DFT results

r2SCAN gives NiTe2 (nickel ditelluride) (Pa-3, #205) (using the PdTe2 cell parameters) a mean nearest-neighbour distance of 2.763 Å and a mean distance between the nickel site and the 6 closest atoms of 2.763 Å. r²SCAN+rVV10 gives TiPt2S3Se3 (R3, #146) a mh* (harmonic average over directions) of 1.151 mₑ. HSE06 predicts that sodium gold telluride (Na3AuTe2) (I4132, #214) (+3.6% axial strain in the [111] direction) has an a-axis lattice constant of 11.47 Å, a D_calc of 4.590 g/cm3, a mean nearest-neighbour distance of 2.891 Å, a shortest Na–neighbor distance in the first coordination shell of 3.177 Å, a distance from Na to its farthest first-shell neighbor of 3.649 Å and a mean strain normal to the load axis of -0.984 %. PBEsol gives Au2Ag2Ga (P4/mbm) (-3% uniaxial strain along [110]) (remark: doubtful: two programs disagree under PBEsol) a uniaxial stress σ (positive in tension) of -2.652 GPa. rVV10 predicts that C6H4S4 (P-1) (at 0.5 GPa) has a cell volume per atom of 14 Å^3/atom. Experiment gives C6H4S4 (P-1) at ambient pressure a volume of 14.46 Å³/atom (100 K, diffraction). PBEsol gives Y3PdNiCuSi3 (P-6) (-1.2% biaxial strain in the (0001) plane) a near-Fermi-level density of states (DOS, window half-width ≈ 0.2 eV) of 0.340 states/eV per atom, a strain energy of 2.357 meV per atom and an average in-plane normal stress (+ tensile, − compressive) of -1.916 GPa. r2SCAN predicts that intermetallic RuNi5Cu2 (P-6m2, #187) (pressure: 10 GPa) (remark: doubtful) has a distance from Ni to its farthest first-shell neighbor of 2.490 Å. r²SCAN+rVV10 predicts that ordered TiSi0.75Ge0.25 (P2/m, #10) (+4.5% axial strain in the [100] direction) has a near-Fermi-level density of states (DOS, window half-width ≈ 0.2 eV) of 0.573 states/eV per atom. r2SCAN predicts that TaCoGa2 (Cmcm) has a Debye temperature from elastic constants of 350.7 K. HSE06 predicts that ordered PbS0.5Te0.5 (R3m, #160) has a theoretical min. direct gap of 1.007 eV. SevenNet-l3i5+D3(BJ) (machine-learned potential) gives NbAs2 (C2/m) (-3% biaxial strain in the (100) plane, other dimensions held) a strain energy of 33.02 meV per atom and an average in-plane normal stress (+ tensile, − compressive) of -10.54 GPa. HSE06 gives monoclinic zirconium(IV) oxide (under +4.5% shear between [010] and [100]) (remark: doubtful: the k-points may have missed a band edge, or a crossing of bands) an electron band mass of 1.92 mₑ. r2SCAN predicts that CuGaSiSe4 (Aem2, #39) has a heat of formation of -0.5 eV atom⁻¹. TASK gives ordered Mg0.25Zn0.75Se (P-43m, #215) a mh* (harmonic average over directions) of 0.413 mₑ. PBEsol predicts that FeO (iron monoxide) (I4/mmm, #139) (remark: not the ground state) has a near-Fermi-level density of states (DOS, window half-width ≈ 0.4 eV) of 1.260 states/eV per atom, a Hill shear modulus of 38.43 GPa, an aggregate Young's modulus Y (VRH) of 107.5 GPa, a largest local spin magnetic moment μ_spin of 3.460 μ_B, a Poisson's ratio (Voigt–Reuss–Hill average) of 0.398 and a longitudinal sound speed in the polycrystalline material of 6.070 km/s. Measurements on FeO (Fm-3m) find an ordered moment of 4.03 μB (for Fe, for the composition Fe₀.₉₉O, at 8 K, by neutron diffraction, on a powder). Measurements on FeO (cubic, Fm-3m) find a shear modulus of 46.8 GPa (single crystal, isotropic average, zero-pressure intercept of linear fit below 4.7 GPa, GHz ultrasonic interferometry). Measurements on FeO (rock salt, Fm-3m) find a longitudinal speed of sound of 6.35 km/s (polycrystal). PET-MAD-S 1.6 (machine-learned potential) gives niobium palladium silicide (NbPdSi) (Pnma, #62) (+1% axial strain in the [100] direction) a cell volume per atom of 15 Å^3/atom.